Computed values

[r2SCAN] strontium nickel silver arsenide Sr2NiAgAs4 [Amm2]: permittivity at 633 nm (ε1) = -0.64, permittivity at 633 nm (ε2) = 8.7
[r2SCAN] FeCo5 [C2/m]: mean Bader charge (Fe) = 0.26 e, mean Bader charge (Co) = -0.05 e
[r2SCAN] Mg-Rh-Al compound Mg3Rh4Al [P4/mmm]: interband ε2 (3 eV) = 8.9, interband ε2 (5 eV) = 5.1
[r2SCAN] Pt2AuZn4 [Cmmm]: resistivity times mean free path along worst axis = 31.0 ×10⁻¹⁶ Ω m²
[r²SCAN+rVV10] KAgSeCl6 [P312]: field gradient Vzz (Se) = -0.014 ×10²¹ V/m², field gradient Vzz (Cl) = 21.2 ×10²¹ V/m², field gradient's asymmetry (Cl) = 0.27, quadrupole coupling size (Cl) = 41.8 MHz, highest NQR line (Cl) = 21.1 MHz
[r²SCAN shifted to the HSE06 gap] cerium yttrium sulfide CeY3S6 [P21/m]: calculated onset above band gap = 1.33 eV, onset of direct absorption at 10 per μm = 4.07 eV, direct absorption at 589 nm = 0.93 per μm, efficiency of an ideal solar cell 0.5 μm thick by direct absorption = 12.6 %
[HSE06] Y6Ge2Te3Se [C2/m]: calculated band gap with spin-orbit coupling = 0.00 eV
[r²SCAN+rVV10] calcium selenide CaSe [P63/mmc]: electron mass (in the ab plane) = 0.42 m_e, electron mass (along c) = 0.76 m_e
[r2SCAN] orthorhombic LiTiO(PO4): hole mass (along b) = 1.6 m_e, hole mass (along c) = 3.9 m_e, hole mass (along a) = 6.0 m_e
[r²SCAN+rVV10] C6H6N4Ni [Pbcn]: volume = 9.6 Å³/atom; vs experiment: volume = 9.98 Å³/atom (293 K, diffraction)
[r2SCAN] MgGeF6 [R-3]: electron density of states mass = 0.65 m_e, effective density of conduction states at 300 K = 1.3e+19 per cm³, distance to the next conduction band = 4.98 eV, hole mass = 13 m_e, hole density of states mass = 24 m_e, effective density of valence states at 300 K = 2.9e+21 per cm³
[HSE06] silver cobalt gallium fluoride AgCo2GaF8 [C2/m]: sizes of the largest moments within atomic spheres (Co) = 2.65 μB
[r2SCAN] Zr-Fe-Pd compound Zr3Fe2Pd [P4/mmm]: plasma frequency = 3.61 eV, rms Fermi velocity = 3.84 ×10⁵ m/s, resistivity times mean free path = 16.4 ×10⁻¹⁶ Ω m², lowest plasma frequency = 1.80 eV, highest plasma frequency = 4.24 eV, resistivity times mean free path along best axis = 12.0 ×10⁻¹⁶ Ω m²
[r2SCAN] Ba-Mg-Ga compound Ba3Mg7Ga4 [C2/m]: wavelength (dip in reflectance) = 520 nm, reflectance (dip in reflectance) = 54 %
[r2SCAN] strontium manganese iridium germanide Sr2MnIr3Ge4 [P-4m2]: formation energy = -0.58 eV/atom
[HSE06] Cu[B(OH)4]Cl [P4/n]: calculated band gap = 4.03 eV
[r2SCAN] scandium cobalt boride Sc2CoB6 [Pbam]: log moment slope with log volume = 2.92, hydrostatic bulk modulus = 203 GPa
[r²SCAN shifted to the HSE06 gap with spin–orbit coupling] BiScTeO6 [P-31c]: refractive index at long wavelengths = 2.15, electronic permittivity = 4.61, refractive index at 589 nm = 2.23, birefringence at long wavelengths = 0.035, birefringence at 589 nm = 0.030, Abbe number = 18
[r2SCAN] Mg-Ni-Ir-Ga compound MgNiIr4Ga2 [P4/mmm]: states at the Fermi level = 0.32 per eV per atom
[r2SCAN] Sc4SbSe2S [P2/m]: states at the Fermi level per eV per atom of its element (Sc 3d) = 0.87, states at the Fermi level per eV per atom of its element (Sb 5s) = 0.005, states at the Fermi level per eV per atom of its element (Sb 5p) = 0.097, states at the Fermi level per eV per atom of its element (Se 4p) = 0.061, states at the Fermi level per eV per atom of its element (S 3p) = 0.034
[r2SCAN] SrYSi4N7 [P63mc]: elastic constant (C11) = 331 GPa, elastic constant (C12) = 115 GPa, elastic constant (C13) = 105 GPa, elastic constant (C33) = 349 GPa, elastic constant (C44) = 113 GPa
[r2SCAN] Cs3(AsF6)F [P4/mbm]: net magnetic moment = 0.00 μB/atom
[r²SCAN with spin–orbit coupling] Hg3Se2Cl2 [I213]: r2SCAN gap with the coupling = 2.24 eV; vs experiment: band gap = 3.2 eV (diffuse reflectance)
[r2SCAN] Y-In compound Y4In5 [P63/mcm]: volume = 26.6 Å³/atom